First-principles data

crystal & symmetry & system & theory & remark & result & experimental value \\
\hline
B4 Nb1 Ti1 & #191 & neutral C at an interstitial site (C$_{\mathrm{i}}$), 24-atom supercell & AM05 & - & near-Fermi-level density of states (DOS, window half-width ≈ 0.4 eV) 0.250 states/eV per atom & - \\
half-Heusler LuNiSb & - & (110) slab, film 10.9 angstroms in thickness & PBEsol & - & electron work function 3.80 eV & - \\
Li2AgBr3 & C2/m & (010) surface, 6.0 Å film & PBE0@PBE & - & computed minimum direct energy gap 4.927 eV & - \\
RuPd2NiGe2 & P-4m2 & Mn substituting for Ru, 1 in 4 & PBE & - & near-Fermi-level density of states (DOS, window half-width ≈ 0.4 eV) 0.597 states/eV per atom; near-E$_F$ spin polarization -15.22 %; total spin moment m$_s$ of the cell 4.311 Bohr magnetons; highest spin magnetic moment among all atomic sites 3.282 Bohr magnetons & - \\
Hf3 Mo1 N4 & #31 & - & PET-OMat-S (machine-learned potential) & - & G$_{VRH}$ 169.6 GPa; aggregate Young's modulus Y (VRH) 420.1 GPa; highest zone-center phonon frequency of the computed cell 584.1 cm-1; ν$_H$ 0.238; longitudinal wave speed c$_L$ in a polycrystal 6.282 km/s; polycrystalline shear wave velocity 3.681 km/s & - \\
HgTe & F-43m & Bi substituting for Te, 25% Bi & WC & doubtful & total spin moment m$_s$ of the cell 0.197 Bohr magnetons; highest spin magnetic moment among all atomic sites 0.028 Bohr magnetons & - \\
Al4 As1 P3 & #8 & (010) slab, film 3.9 angstroms in thickness & r2SCAN & - & valence band maximum below the vacuum level 6.21 eV & - \\
β-lanthanum & - & (001) slab, film 12.8 angstroms in thickness & LDA & doubtful & near-Fermi-level density of states (DOS, window half-width ≈ 0.2 eV) 1.509 states/eV per atom & - \\
Mg1 O2 Zn1 & #59 & (010) slab, film 6.4 angstroms in thickness & PBEsol & - & valence band maximum below the vacuum level 5.20 eV & - \\
Li2ZnSi3 & P3m1 & (11-20) surface, 4.1 Å film & PBE & - & electron affinity (EA) 3.64 eV & - \\
Ge1 O8 Si1 Sn2 & #71 & - & SevenNet-0 (machine-learned potential) & - & G$_{VRH}$ 107.0 GPa; aggregate Young's modulus Y (VRH) 275.2 GPa; highest zone-center phonon frequency of the computed cell 786.8 cm-1; ΔE$_{mix}$ vs. Cmmm SnGeO$_4$ and Cmmm SnSiO$_4$ 4.600 meV per atom; ν$_H$ 0.286; longitudinal wave speed c$_L$ in a polycrystal 7.695 km/s & - \\
Pt1 Si2 Zr1 & #26 & neutral Pt vacancy defect (Vac$_{\mathrm{Pt}}$), 32-atom supercell & PBEsol & - & near-Fermi-level density of states (DOS, window half-width ≈ 0.4 eV) 0.470 states/eV per atom & - \\
C1 N1 Nb2 & #12 & (100) slab, film 20.0 angstroms in thickness & RPBE & - & electron work function 3.12 eV & - \\
O3 Rb2 Sn2 & #166 & - & PBE+D3(BJ) & - & V/N 23.2 Å³/atom & volume = 23.07 Å³/atom (diffraction) \\
Br1 F1 Na2 & #166 & neutral Na self-interstitial (Na$_{\mathrm{i}}$), 52 atoms per supercell, pure elements as reference & PBE & doubtful: it includes the strain energy of another functional's geometry & formation enthalpy 2.46 eV & - \\
C2 Si1 W1 & #160 & (11$\bar{2}$0) slab, film 7.8 angstroms in thickness & PBEsol & - & near-Fermi-level density of states (DOS, window half-width ≈ 0.2 eV) 0.406 states/eV per atom & - \\